Simulation summary

Q: What does r2SCAN give for InGaAl2Sb4 (space group Pmm2)?
A: The electron effective mass m* is 0.14 m_0.

Q: What does PBEsol give for cubic Rb2KInF6 (+1.2% biaxial strain in the (001) plane)?
A: The electron effective mass m* is 0.55 m_0.

Q: What does WC give for SmSbTe (space group P4/nmm) (+2.25% shear strain between [110] and [001])?
A: The calculated bandgap energy is 0.0 eV.

Task: estimate the GFN1-xTB (tight binding) result for NbMo2TaS8 (space group P-6m2) (remark: doubtful: it relaxed to a cell whose proportions differ from the given one's by over 8%).
Answer: density of states within about 0.4 eV of the Fermi energy 0.439 states/eV per atom

Q: What does PBE+D3(BJ) give for LuOBiS2 (space group P4/nmm) (remark: without LO-TO splitting)?
A: The ω_max(Γ) is 525 cm⁻¹.

Q: What does PBE give for Li2TaNbO6 (space group C2, #5) (-4.5% biaxial strain in the (001) plane, other dimensions held)?
A: The electron effective mass m* is 1.27 m_0.

Task: estimate the LAK result for CoNiSi2 (space group Pmn21).
Answer: density of states within about 0.2 eV of the Fermi energy 0.299 states/eV per atom

Task: estimate the LDA result for MoN (space group I4/mmm, #139).
Answer: density of states within about 0.2 eV of the Fermi energy 0.473 states/eV per atom

Q: What does PBEsol give for hcp Ru (+1% biaxial strain in the (0001) plane)?
A: The cell length a is 2.715 Å, the unit-cell edge length c is 4.225 Å, the theoretical density is 12.45 g/cm3, the ⟨d_NN⟩ is 2.630 Å, the minimum first-shell distance around Ru is 2.630 Å and the longest Ru–neighbour distance in the first coordination sphere is 2.715 Å.
In experiments on unstrained Ru (hcp, P63/mmc), a = 2.7, c = 4.28 Å (298 K) and the density is 12.3 g/cm³ (300 K).

Q: What does PBE+D3(BJ) give for TaWS2Se2 (space group P3m1, #156)?
A: The theoretical density is 8.398 g/cm3, the ⟨d_NN⟩ is 2.479 Å, the cell length a is 3.290 Å, the unit-cell edge length c is 12.38 Å and the ⟨d_NN⟩ (W site, 6-fold coordination) is 2.486 Å.

Q: What does r2SCAN give for NaS (space group Pm-3m, #221) (remark: doubtful: it includes the strain energy of another functional's geometry)?
A: The E − E(P63/mmc) is 422.6 meV per atom.

Q: What does AM05 give for cubic MgPb2TeO6 (+1.5% biaxial strain in the (001) plane, other dimensions held)?
A: The electron effective mass m* is 0.47 m_0.

Q: What does r2SCAN give for Ge2Si (space group I-4m2, #119) (+2% biaxial strain in the (001) plane, other dimensions held)?
A: The lowest ω_opt(Γ) (< 0 if imaginary) is 94.11 cm⁻¹.

Q: What does TPSS give for Be4La2YScO10 (space group P1, #1) (-3% uniaxial strain along [001])?
A: The calculated bandgap energy is 4.4 eV.

Task: estimate the PBE result for SrMgVO4 (space group I4mm).
Answer: density of states within about 0.2 eV of the Fermi energy 0.331 states/eV per atom, spin polarisation of the electronic states near the Fermi level 83.92 % and maximum atom-resolved spin moment 0.608 μB

Task: estimate the WC result for zircon-type ScPO4 (space group I41/amd) (+2% biaxial strain in the (001) plane).
Answer: calculated bandgap energy 4.4 eV
Measurements on unstrained ScPO4 (I41/amd) find an optical gap of 7.0 eV (single crystal, excitonic).